DFT results

Formula, Symmetry, System, Functional, Remark, Result, observed
MnPBr, Pca21, FM spin arrangement, LDA, -, magnetic moment per atom 0.93 μB per atom, -
intermetallic Pt2AuAg, P2/m, "under biaxial strain of +1.5% in the (001) plane, other dimensions fixed", GGA-PBEsol, -, calculated E_gap 0.00 eV, -
ordered SnS1.5Se0.5, Pmc21, "+2.4% strain along the [010] axis, no transverse cell relaxation", HSE06@PBE, -, calculated lowest direct bandgap 1.608 eV, -
BiTeCl (bismuth tellurium chloride), P63mc, biaxially strained by +4.5% in the (0001) plane, PBE+D3(BJ), -, minimum optical phonon frequency ω_min at the Γ point (imaginary modes negative) 22.08 cm⁻¹, -
TaSbS5, I4mm, -, GGA-PBE, -, V/N 34.6 A^3/atom, -
lithium bismuth niobium oxide Li2BiNbO6, R-3, -, vdW-DF, -, incompressibility 97 GPa, -
ordered ZnSe0.5Te0.5, P3m1, uniaxial strain ∥ [0001]: -3.6%, GLLB-SC, -, hole eff. mass (directional harmonic avg.) 0.301 mₑ, -
Pt2Si, P-62m, -3% biaxial strain in the (0001) plane, GGA-PBEsol, -, V/N 14.2 A^3/atom, unstrained Pt2Si (I4/mmm): volume 15.49 Å³/atom (diffraction)
ordered Sc0.5Al0.5N, P3m1, -, B3LYP, -, calculated lowest direct bandgap 4.809 eV, -
ytterbium rhenium manganese antimonide YbReMnSb2, P3m1, -, SCAN, doubtful; 4f moments left out, N(E) within ~0.2 eV of E_F 0.566 states/eV per atom; spin polarization around the Fermi energy 45.02 %; maximum local spin moment 3.286 μ_B, -
WC-type niobium(III) nitride, -, biaxially strained by +1% in the (0001) plane, r²SCAN, -, N(E) within ~0.2 eV of E_F 0.088 states/eV per atom; E_strained − E_unstrained 5.056 meV atom⁻¹; half-trace of the in-plane stress tensor (compression negative) 7.388 GPa, -
magnesium aluminum zirconium oxide MgAl2ZrO6, R32, -, r²SCAN, -, E_f -3.24 eV per atom, -
cubic BiAlO3, -, relaxed from Pm-3m, GGA-PBEsol, -, V/N 10.6 A^3/atom, -
tantalum vanadium telluride TaVTe8, P422, biaxially strained by +1.2% in the (110) plane, SevenNet-l3i5 (machine-learned potential), -, V/N 31.3 A^3/atom, -
barium bismuth tantalum oxide Ba2BiTaO6, Pmm2, biaxially strained by +3% in the (100) plane, PET-OMAD-S (machine-learned potential), -, E_strained − E_unstrained 9.604 meV atom⁻¹; half-trace of the in-plane stress tensor (compression negative) 2.868 GPa, -
ordered Mg2Ge0.5Si0.5O4, F-43m, -, GGA-PBEsol, -, calculated lowest direct bandgap 3.904 eV, -